Computed values

NiFe [R-3m], [11-20] axis strained uniaxially by -1% by DFT-PBEsol => near-Fermi-level density of states (DOS, window half-width ≈ 0.2 eV) 0.918 states/eV per atom, avg. Fermi velocity v_F 3.420 10⁵ m/s, spin polarization P close to the Fermi level -43.57 %, maximum site-projected spin moment 2.364 Bohr magnetons, ΔE vs. the undeformed cell 0.803 meV/atom, uniaxial stress σ (positive in tension) -2.290 GPa [experiment: unstrained Fe0.5Ni0.5 (alloy, Fm-3m): ordered moment 2.6 μB (for Fe, neutron diffraction and magnetometry)]
IrCu3 [Cmmm], at 8 GPa by DFT-r2SCAN => near-Fermi-level density of states (DOS, window half-width ≈ 0.2 eV) 0.516 states/eV per atom, avg. Fermi velocity v_F 5.466 10⁵ m/s
Fe2PtNi5 [Pmmm], -2.4% biaxial strain in the (100) plane by DFT-PBEsol => near-Fermi-level density of states (DOS, window half-width ≈ 0.2 eV) 0.816 states/eV per atom, spin polarization P close to the Fermi level -58.36 %, maximum site-projected spin moment 2.871 Bohr magnetons, mean in-plane normal stress in the tension-positive convention -8.380 GPa
Co7Pd3 [P3m1] by DFT-PBEsol => near-Fermi-level density of states (DOS, window half-width ≈ 0.2 eV) 0.918 states/eV per atom, spin polarization P close to the Fermi level -66.88 %, maximum site-projected spin moment 1.993 Bohr magnetons
1T-TiSe2 [P-3m1], 2 GPa by DFT (LDA) => near-Fermi-level density of states (DOS, window half-width ≈ 0.2 eV) 0.324 states/eV per atom, avg. Fermi velocity v_F 4.003 10⁵ m/s
Nb3Mo3Al2 [Pmm2], [100] axis strained uniaxially by -0.8% by revTPSS => near-Fermi-level density of states (DOS, window half-width ≈ 0.2 eV) 0.906 states/eV per atom
KCdI3 [Pm-3m] by DFT-PBEsol => near-Fermi-level density of states (DOS, window half-width ≈ 0.2 eV) 0.331 states/eV per atom
Sn2CGe [R3m] by DFT-PBEsol => near-Fermi-level density of states (DOS, window half-width ≈ 0.2 eV) 0.200 states/eV per atom, avg. Fermi velocity v_F 4.360 10⁵ m/s
NdBC [I4mm] by DFT-r2SCAN => near-Fermi-level density of states (DOS, window half-width ≈ 0.2 eV) 0.298 states/eV per atom, avg. Fermi velocity v_F 2.376 10⁵ m/s, spin polarization P close to the Fermi level -29.23 %, maximum site-projected spin moment 2.988 Bohr magnetons
CrS2 [P-3m1] by optB88-vdW => near-Fermi-level density of states (DOS, window half-width ≈ 0.2 eV) 0.637 states/eV per atom, avg. Fermi velocity v_F 2.882 10⁵ m/s, spin polarization P close to the Fermi level 81.62 %, maximum site-projected spin moment 2.325 Bohr magnetons
Ga5N2Sb3 [Imm2], 3 GPa by DFT-PBEsol => near-Fermi-level density of states (DOS, window half-width ≈ 0.2 eV) 0.236 states/eV per atom
CoPt [Pm-3m] by r2SCAN+rVV10 => near-Fermi-level density of states (DOS, window half-width ≈ 0.2 eV) 0.777 states/eV per atom, spin polarization P close to the Fermi level -77.52 %, maximum site-projected spin moment 2.212 Bohr magnetons [experiment: CoPt (P4/mmm): ordered moment 1.7 μB (for Co, on a powder)]
delta-TaN by LDA (VWN) => near-Fermi-level density of states (DOS, window half-width ≈ 0.2 eV) 0.414 states/eV per atom
Ti2CN [R-3m], [0001]–[11-20] shear strain: +6.75% by WC => near-Fermi-level density of states (DOS, window half-width ≈ 0.2 eV) 0.329 states/eV per atom, avg. Fermi velocity v_F 5.878 10⁵ m/s
ordered Hf0.5Zr0.5N [P4/mmm] by DFT-PBE => near-Fermi-level density of states (DOS, window half-width ≈ 0.2 eV) 0.308 states/eV per atom, avg. Fermi velocity v_F 10.15 10⁵ m/s, Voigt–Reuss–Hill shear modulus 154.1 GPa, modulus of elasticity (Hill average) 386.5 GPa, stiffness matrix element C11 459.7 GPa, stiffness matrix element C12 218.5 GPa
Ni4As3Bi [Pmm2] by DFT-PBE => near-Fermi-level density of states (DOS, window half-width ≈ 0.2 eV) 0.634 states/eV per atom
InAs [P4/mmm], lattice fixed to that of InSb by DFT-PBEsol => near-Fermi-level density of states (DOS, window half-width ≈ 0.2 eV) 0.547 states/eV per atom
Hf3ZrCN3 [R3m], +1% uniaxial strain along [0001] by DFT-PBEsol => near-Fermi-level density of states (DOS, window half-width ≈ 0.2 eV) 0.290 states/eV per atom
fcc Co by DFT-PBE => near-Fermi-level density of states (DOS, window half-width ≈ 0.2 eV) 1.146 states/eV per atom, avg. Fermi velocity v_F 3.834 10⁵ m/s, spin polarization P close to the Fermi level -73.63 %, Voigt–Reuss–Hill shear modulus 100.2 GPa, modulus of elasticity (Hill average) 261.6 GPa, stiffness matrix element C11 302.1 GPa [experiment: Young's modulus 199.7 GPa (β (fcc), 298 K), C11 225 GPa (298 K); Co (P63/mmc): shear modulus 79 GPa]
Co6PtNi [P-6m2] by DFT-r2SCAN => near-Fermi-level density of states (DOS, window half-width ≈ 0.2 eV) 0.529 states/eV per atom, spin polarization P close to the Fermi level -50.63 %, maximum site-projected spin moment 1.901 Bohr magnetons
PbGeS2Se2, two-dimensional crystal, isotropic in-plane strain of +1.6% by DFT-PBE => near-Fermi-level density of states (DOS, window half-width ≈ 0.2 eV) 0.270 states/eV per atom, ΔE vs. the undeformed cell 4.615 meV/atom, average in-plane stress (tensile positive) 1.179 N/m
rock-salt TiN [Fm-3m], -1.5% biaxial strain in the (001) plane by DFT-PBE => near-Fermi-level density of states (DOS, window half-width ≈ 0.2 eV) 0.414 states/eV per atom, avg. Fermi velocity v_F 7.113 10⁵ m/s, ΔE vs. the undeformed cell 9.171 meV/atom, mean in-plane normal stress in the tension-positive convention -10.56 GPa
MnBiTe3 [C2/m], [001]–[010] shear strain: +1.5% by DFT (LDA) (remark: doubtful) => near-Fermi-level density of states (DOS, window half-width ≈ 0.2 eV) 0.250 states/eV per atom
CdPbSe2 [P4mm] by rVV10 => near-Fermi-level density of states (DOS, window half-width ≈ 0.2 eV) 0.181 states/eV per atom, avg. Fermi velocity v_F 5.246 10⁵ m/s